Calculated properties

rock-salt YbS (Fm-3m) by rev-vdW-DF2 -> enthalpy of formation -2.25 eV per atom; vs measured: formation enthalpy = -2.12 eV/atom (298 K)
B2 RuTi (Pm-3m, #221) by r2SCAN+D3 -> enthalpy of formation -0.85 eV per atom; vs measured: formation enthalpy = -154 kJ/mol (calorimetry)